{"formula": "AlB3P4", "sg": "Cm", "xc": "PBEsol on HSE06 bands+SOC", "one-third of the trace of the electron mobility tensor at room temperature [cm² V⁻¹ s⁻¹]": 462.6, "300 K electron mobility averaged within the strain plane [cm² V⁻¹ s⁻¹]": 514.1, "mobility of electrons along the normal to the strained plane at room temperature [cm² V⁻¹ s⁻¹]": 359.7}
{"formula": "AlGaN3Sc", "sg": "Imm2", "xc": "PBEsol on HSE06 bands+SOC", "one-third of the trace of the electron mobility tensor at room temperature [cm² V⁻¹ s⁻¹]": 145.1, "300 K electron mobility averaged within the strain plane [cm² V⁻¹ s⁻¹]": 109.0, "mobility of electrons along the normal to the strained plane at room temperature [cm² V⁻¹ s⁻¹]": 217.3, "hole mobility at room temperature averaged over x, y and z [cm² V⁻¹ s⁻¹]": 104.6, "average μ_h in the strain plane at room temperature [cm² V⁻¹ s⁻¹]": 122.6, "hole mobility μ_h normal to the plane of strain at room temperature [cm² V⁻¹ s⁻¹]": 68.73}
{"formula": "GaAlN2", "sg": "R-3m", "case": "+0.75% uniaxial strain along [0001]", "measured": "Al0.5Ga0.5N (alloy, P63mc): electron mobility 33.6 cm²/(V s) (film, doped, 1.4e+18 carriers per cm³, 295 K, Hall mobility, van der Pauw Hall effect); Al0.5Ga0.5N (alloy, wurtzite, P63mc): hole mobility 2.7 cm²/(V s) (film, 2.2e+17 carriers per cm³, p-type, Mg-doped, on AlN/sapphire template)", "xc": "PBEsol on HSE06 bands+SOC", "one-third of the trace of the electron mobility tensor at room temperature [cm² V⁻¹ s⁻¹]": 539.1, "electron mobility along the stress direction at room temperature [cm² V⁻¹ s⁻¹]": 512.2, "mean transverse electron mobility (⊥ to the loading axis, 300 K) [cm² V⁻¹ s⁻¹]": 552.5, "hole mobility at room temperature averaged over x, y and z [cm² V⁻¹ s⁻¹]": 35.03, "300 K mobility of holes in the loading direction [cm² V⁻¹ s⁻¹]": 10.43, "mean hole mobility transverse to the applied stress at room temperature [cm² V⁻¹ s⁻¹]": 47.33}
{"formula": "Al2As3Ga", "sg": "I-4m2", "xc": "PBEsol on HSE06 bands+SOC", "one-third of the trace of the electron mobility tensor at room temperature [cm² V⁻¹ s⁻¹]": 396.1, "μ_e in the basal plane at room temperature [cm² V⁻¹ s⁻¹]": 400.0, "300 K electron mobility along the crystallographic c-axis [cm² V⁻¹ s⁻¹]": 388.3, "hole mobility at room temperature averaged over x, y and z [cm² V⁻¹ s⁻¹]": 244.8, "hole drift mobility μ_p (⊥ c, T = 300 K) [cm² V⁻¹ s⁻¹]": 244.8, "hole drift mobility μ_p (∥ c, T = 300 K) [cm² V⁻¹ s⁻¹]": 244.8}
{"formula": "AsLiRhY", "sg": "F-43m", "xc": "PBEsol on HSE06 bands+SOC", "remark": "doubtful", "one-third of the trace of the electron mobility tensor at room temperature [cm² V⁻¹ s⁻¹]": 52.13}
{"formula": "Na3AuO", "sg": "Pm-3m", "xc": "PBEsol on HSE06 bands+SOC", "one-third of the trace of the electron mobility tensor at room temperature [cm² V⁻¹ s⁻¹]": 141.0, "300 K electron mobility averaged within the strain plane [cm² V⁻¹ s⁻¹]": 141.0, "mobility of electrons along the normal to the strained plane at room temperature [cm² V⁻¹ s⁻¹]": 141.0, "hole mobility at room temperature averaged over x, y and z [cm² V⁻¹ s⁻¹]": 23.03, "average μ_h in the strain plane at room temperature [cm² V⁻¹ s⁻¹]": 23.03, "hole mobility μ_h normal to the plane of strain at room temperature [cm² V⁻¹ s⁻¹]": 23.03}
{"formula": "C4Si3Ti", "sg": "P3m1", "xc": "PBEsol on HSE06 bands+SOC", "remark": "doubtful", "one-third of the trace of the electron mobility tensor at room temperature [cm² V⁻¹ s⁻¹]": 131.2, "μ_e in the basal plane at room temperature [cm² V⁻¹ s⁻¹]": 196.6, "300 K electron mobility along the crystallographic c-axis [cm² V⁻¹ s⁻¹]": 0.509, "electron mobility along the stress direction at room temperature [cm² V⁻¹ s⁻¹]": 196.6, "mean transverse electron mobility (⊥ to the loading axis, 300 K) [cm² V⁻¹ s⁻¹]": 98.56}
{"formula": "ordered In0.25Ga0.25Al0.5P", "sg": "P-42m", "case": "uniaxially strained by +1.6% along [001]", "xc": "PBEsol on HSE06 bands+SOC", "one-third of the trace of the electron mobility tensor at room temperature [cm² V⁻¹ s⁻¹]": 224.6, "electron mobility along the stress direction at room temperature [cm² V⁻¹ s⁻¹]": 264.9, "mean transverse electron mobility (⊥ to the loading axis, 300 K) [cm² V⁻¹ s⁻¹]": 204.5, "hole mobility at room temperature averaged over x, y and z [cm² V⁻¹ s⁻¹]": 169.9, "300 K mobility of holes in the loading direction [cm² V⁻¹ s⁻¹]": 155.9, "mean hole mobility transverse to the applied stress at room temperature [cm² V⁻¹ s⁻¹]": 176.9}
{"formula": "Al2BGaN4", "sg": "I-4", "case": "(001)-plane biaxial strain: -2%", "xc": "PBEsol on HSE06 bands+SOC", "one-third of the trace of the electron mobility tensor at room temperature [cm² V⁻¹ s⁻¹]": 497.1, "300 K electron mobility averaged within the strain plane [cm² V⁻¹ s⁻¹]": 562.2, "mobility of electrons along the normal to the strained plane at room temperature [cm² V⁻¹ s⁻¹]": 367.1, "hole mobility at room temperature averaged over x, y and z [cm² V⁻¹ s⁻¹]": 79.01, "average μ_h in the strain plane at room temperature [cm² V⁻¹ s⁻¹]": 80.55, "hole mobility μ_h normal to the plane of strain at room temperature [cm² V⁻¹ s⁻¹]": 75.95}
{"formula": "K3Sb", "sg": "P63/mmc", "xc": "PBEsol on HSE06 bands+SOC", "one-third of the trace of the electron mobility tensor at room temperature [cm² V⁻¹ s⁻¹]": 270.4, "μ_e in the basal plane at room temperature [cm² V⁻¹ s⁻¹]": 256.4, "300 K electron mobility along the crystallographic c-axis [cm² V⁻¹ s⁻¹]": 298.6}
{"formula": "HfSnO4", "sg": "Cmmm", "case": "-0.5% biaxial strain in the (001) plane", "xc": "PBEsol on HSE06 bands+SOC", "one-third of the trace of the electron mobility tensor at room temperature [cm² V⁻¹ s⁻¹]": 185.6, "300 K electron mobility averaged within the strain plane [cm² V⁻¹ s⁻¹]": 172.8, "mobility of electrons along the normal to the strained plane at room temperature [cm² V⁻¹ s⁻¹]": 211.0}
{"formula": "3R-MoSSe", "xc": "PBEsol on HSE06 bands+SOC", "one-third of the trace of the electron mobility tensor at room temperature [cm² V⁻¹ s⁻¹]": 118.6, "μ_e in the basal plane at room temperature [cm² V⁻¹ s⁻¹]": 121.2, "300 K electron mobility along the crystallographic c-axis [cm² V⁻¹ s⁻¹]": 113.4, "hole mobility at room temperature averaged over x, y and z [cm² V⁻¹ s⁻¹]": 205.8, "hole drift mobility μ_p (⊥ c, T = 300 K) [cm² V⁻¹ s⁻¹]": 253.9, "hole drift mobility μ_p (∥ c, T = 300 K) [cm² V⁻¹ s⁻¹]": 109.8}